First-principles data

ordered Sn$_{0.25}$Si$_{0.25}$Ge$_{0.5}$O$_2$ (P2/m), shear strain of +3.38% between the [001] and [010] directions; DFT-LDA; hole eff. mass (directional harmonic avg.): 1.425 m₀; strain energy per atom: 5.043 meV/atom; σ$_{shear}$: 5.109 GPa
anatase-type zirconium dioxide; SCAN (remark: doubtful); hole eff. mass (directional harmonic avg.): 1.208 m₀
CdPbSSe (R3m), at 4 GPa; LDA (VWN); hole eff. mass (directional harmonic avg.): 0.396 m₀
FPSn$_2$ (Pmn2$_1$); optB88-vdW; hole eff. mass (directional harmonic avg.): 0.642 m₀
CCa$_2$O$_6$Si (R32); GGA-PBE (remark: doubtful); hole eff. mass (directional harmonic avg.): 4.629 m₀
ordered CdSn$_{0.25}$Ge$_{0.25}$Si$_{0.5}$N$_2$ (P1); PBE+D3; hole eff. mass (directional harmonic avg.): 1.260 m₀
LaCuOSe (P4/nmm), -1.5% biaxial strain in the (110) plane; AM05; hole eff. mass (directional harmonic avg.): 0.597 m₀; strain energy per atom: 3.409 meV/atom; mean in-plane normal stress in the tension-positive convention: -2.140 GPa [experimental value: LaCuOSe (P4/nmm): hole mass = 1.6 m_e (film, 1.7e+21 carriers per cm³, Mg-doped, degenerate, Drude analysis with Hall data, free-carrier absorption)]
ordered In$_{0.5}$Ga$_{1.5}$O$_3$ (R3); GGA-PBEsol (remark: doubtful); hole eff. mass (directional harmonic avg.): 1.504 m₀
ordered Sn$_{0.5}$Si$_{0.5}$O$_2$ (F$\bar{4}$3m); SCAN (remark: doubtful); hole eff. mass (directional harmonic avg.): 2.566 m₀
HfTi2SiO8 (Pm), +1.5% uniaxial strain along [010]; GLLB-SC; hole eff. mass (directional harmonic avg.): 2.007 m₀
BRbSe$_3$ (P2$_1$/c), +1.6% (100) biaxial strain; GGA-PBE; hole eff. mass (directional harmonic avg.): 1.464 m₀; strain energy per atom: 1.708 meV/atom; mean in-plane normal stress in the tension-positive convention: 0.569 GPa
YAlO3 (Imma), +2% biaxial strain in the (001) plane; GGA-PBEsol (remark: doubtful); hole eff. mass (directional harmonic avg.): 1.836 m₀
BrClH$_4$MnO$_2$ (Cm); r2SCAN meta-GGA (remark: doubtful); hole eff. mass (directional harmonic avg.): 1.870 m₀
Pb2HfTiO6 (P4/mmm), at 3 GPa; GGA-PBEsol; hole eff. mass (directional harmonic avg.): 0.415 m₀
BaNi$_2$V$_2$O$_8$ (barium nickel vanadate) (R$\bar{3}$); TPSS; hole eff. mass (directional harmonic avg.): 3.450 m₀; largest local magnetic moment (spin contribution): 1.448 μB [experimental value: ordered moment = 1.55 μB (for Ni, at 8 K, by neutron diffraction, on a powder)]
O$_6$Si$_2$Ti (C2); GGA-PBEsol; hole eff. mass (directional harmonic avg.): 2.709 m₀
Fe$_3$InO$_6$ (R3); DFT-LDA; hole eff. mass (directional harmonic avg.): 1.563 m₀; largest local magnetic moment (spin contribution): 3.430 μB
Ba$_2$LaO$_6$V (I4/m); GGA-PBEsol (remark: doubtful); hole eff. mass (directional harmonic avg.): 1.543 m₀
ordered MoSe$_{0.5}$S$_{1.5}$, isolated sheet, +2.4% uniaxial strain along the shortest lattice vector; DFT-LDA (remark: doubtful); hole eff. mass (directional harmonic avg.): 3.680 m₀
Hf3Si3N8 (P-6); GGA-PBE; hole eff. mass (directional harmonic avg.): 3.236 m₀
alpha-copper(I) tetrachloroaluminate; PBEsol+D3(BJ); hole eff. mass (directional harmonic avg.): 2.492 m₀
BiGeSb$_3$Se$_7$ (P3m1); r2SCAN meta-GGA (remark: doubtful: the gap is so narrow that the bands may be inverted); hole eff. mass (directional harmonic avg.): 0.129 m₀
wurtzite AlN (P63mc); PBEsol+D3; hole eff. mass (directional harmonic avg.): 0.641 m₀
CrMoS$_4$ (P$\bar{6}$m2); PBE+D3(BJ) (remark: doubtful: the gap is so narrow that the bands may be inverted); hole eff. mass (directional harmonic avg.): 1.095 m₀
Ba2ZrSnO6 (P4/mmm), +1% uniaxial strain along [100], other dimensions held; rSCAN; hole eff. mass (directional harmonic avg.): 1.399 m₀; strain energy per atom: 1.146 meV/atom; uniaxial normal stress (compression negative): 2.961 GPa
KInF$_4$ (potassium tetrafluoroindate) (I$\bar{4}$m2); SCAN (remark: doubtful); hole eff. mass (directional harmonic avg.): 4.441 m₀
ordered Cs$_{0.5}$Rb$_{0.5}$Cl$_{0.5}$I$_{0.5}$ (R3m); GGA-PBE (remark: doubtful); hole eff. mass (directional harmonic avg.): 1.865 m₀
LiAgCl2 (R-3m), -3% uniaxial strain along [0001], other dimensions held; r2SCAN meta-GGA; hole eff. mass (directional harmonic avg.): 1.041 m₀; strain energy per atom: 3.682 meV/atom; uniaxial normal stress (compression negative): -2.085 GPa
zinc blende gallium arsenide, (001)-plane biaxial strain: -3%, cell clamped out of plane; AM05; hole eff. mass (directional harmonic avg.): 0.070 m₀ [experimental value: unstrained GaAs (F-43m): hole mass = 0.45 m_e (valence band mass)]
ordered Hf$_{0.25}$Ti$_{0.75}$O$_2$ (C2/m), +1.5% uniaxial strain parallel to [010]; GGA-PBE; hole eff. mass (directional harmonic avg.): 2.118 m₀
KLiNb2O6 (R32); GGA-PBEsol; hole eff. mass (directional harmonic avg.): 2.046 m₀
ordered ScGa$_{0.5}$Al$_{0.5}$O$_3$ (P$\bar{6}$m2); mBJ; hole eff. mass (directional harmonic avg.): 1.477 m₀